Calculations on rhombohedral In<sub>5</sub>Bi [R32] with DFT (LDA) yield a DOS near E<sub>F</sub> (about ±0.4 eV) of 0.472 states/eV per atom.
Calculations on Mg<sub>Zn</sub><sup>0</sup> in trigonal Mg<sub>2</sub>ZnSb<sub>2</sub> [P3m1] (periodic cell with 45 atoms) with DFT-HSE06 yield a calculated largest energy gap near the Fermi level of 0.343 eV and a calculated E<sub>gap</sub> (HOMO-LUMO) of 0.343 eV.
Calculations on a monoclinic Zr<sub>3</sub>CoBi(010) slab [P2<sub>1</sub>/m] (7.9 Å thick) with DFT-HSE06 yield a DOS near E<sub>F</sub> (about ±0.2 eV) of 0.573 states/eV per atom.
With PET-OMat-S (machine-learned potential), we obtain for Ti8Ru6CuAg [Fmm2] a heat of formation of -0.5 eV atom⁻¹.
With DFT-r2SCAN, we obtain for a tetragonal MnGa<sub>3</sub>(100) slab [P4<sub>2</sub>/mnm] (15.4 Å thick) (remark: doubtful) a calculated band gap of 0.0 eV.
With DFT-PBEsol, we obtain for an orthorhombic Nb<sub>2</sub>Sn<sub>3</sub>(110) slab [Cmce] (11.2 Å thick) an E<sub>vac</sub> − E<sub>F</sub> of 4.4 eV.
Calculations on an orthorhombic Ag<sub>2</sub>SiTe<sub>3</sub>(010) slab [Imm2] (6.5 Å thick) with DFT (LDA) yield a surface formation energy of 0.3 J/m².
Calculations on Mg4RhCu3 [P4/mmm] with WC yield a DOS near E<sub>F</sub> (about ±0.4 eV) of 0.394 states/eV per atom.
Calculations on monoclinic Po<sub>6</sub>Bi<sub>5</sub>AsSe<sub>3</sub> [Cm] with HSE06+D3(BJ) (remark: doubtful: it includes the strain energy of another functional's geometry) yield a mixing enthalpy with respect to R-3m Po<sub>2</sub>As<sub>2</sub>Se and R-3m Po<sub>2</sub>Bi<sub>2</sub>Se of 9.010 meV atom⁻¹.
Calculations on a neutral Au vacancy in AuSn3Sb2 [I4/mmm] (30-atom cell, from the pure elements) with DFT-PBEsol yield an E<sub>form</sub> of 0.7 eV.
With DFT-PBEsol, we obtain for monoclinic IrBiO<sub>4</sub> [P2<sub>1</sub>/c] a lowest zone-center optical phonon frequency (negative if imaginary) of 56.74 cm-1.
With DFT-HSE06, we obtain for monoclinic Li<sub>2</sub>Ta<sub>3</sub>N<sub>5</sub> [C2/m] a calculated band gap of 0.0 eV.
With DFT-r2SCAN, we obtain for Nb2PdAl3 [P63/mmc] an atomic volume of 16 Å³ per atom.
Calculations on cubic Ti<sub>3</sub>Mn<sub>4</sub>Cr [Im-3m] with DFT-PBEsol yield a density of 7.112 g/cc, an average nearest-neighbor distance of 2.506 Å, a lattice parameter a of 5.788 Å, an average distance from Cr to its 8 nearest neighbors of 2.506 Å and an average distance from Mn to its 8 nearest neighbors of 2.506 Å.
With DFT-HSE06, we obtain for the (100) surface of gamma-TeO2 [P212121] (6.4 Å film) a calculated band gap of 3.8 eV. As measured, bulk TeO2 (amorphous) has an optical gap of 3.79 eV (bulk glass).
Calculations on a tetragonal IrNiCu<sub>4</sub>(101) slab [P4/mmm] (10.1 Å thick) with HSE03 yield a calculated band gap of 0.0 eV.
With EAM (force field), we obtain for orthorhombic CoPt<sub>3</sub>Ni<sub>3</sub> [Imm2] a G<sub>H</sub> of 56.67 GPa, an E<sub>VRH</sub> of 155.6 GPa, a ν (Hill average) of 0.373, a longitudinal sound velocity v<sub>l</sub> (polycrystalline) of 4.231 km s⁻¹, a S-wave velocity of the polycrystalline material of 1.906 km s⁻¹ and a Θ<sub>D</sub> (elastic) of 275.9 K.
With DFT (LDA), we obtain for a monoclinic PdAu<sub>2</sub>Zn<sub>6</sub>(100) slab [C2/m] (8.3 Å thick) an E<sub>vac</sub> − E<sub>F</sub> of 4.2 eV.
Calculations on a monoclinic Cd<sub>2</sub>HgSeTe<sub>2</sub>(010) slab [Cm] (9.0 Å thick) with N12-SX yield a calculated band gap of 1.8 eV.
Calculations on Nb<sub>Al</sub> in tetragonal RuAl<sub>2</sub> [I4/mmm] (1 in every 18 substituted) with optPBE-vdW yield a ΔE<sub>sub</sub> of 1.6 eV.
With HISS, we obtain for orthorhombic CoB [Cmcm] an atomic volume of 7 Å³ per atom. When CoB (Pnma) is measured, the volume is 7.86 Å³/atom (diffraction).
Calculations on V<sub>Se</sub><sup>0</sup> (site 7 of 8) in a sheet of Mo<sub>5</sub>Se<sub>8</sub>Te<sub>2</sub> (periodic cell with 30 atoms) with HSE06@PBE yield an electron affinity of 4.0 eV.
With DFT-PBEsol, we obtain for a cubic K<sub>2</sub>NiF<sub>6</sub>(110) slab [Fm-3m] (11.4 Å thick) a surface formation energy of 0.2 J/m².
With DFT-r2SCAN, we obtain for a monoclinic CoNi<sub>2</sub>Sn<sub>4</sub>(110) slab [C2/m] (11.3 Å thick) a surface formation energy of 1.2 J/m².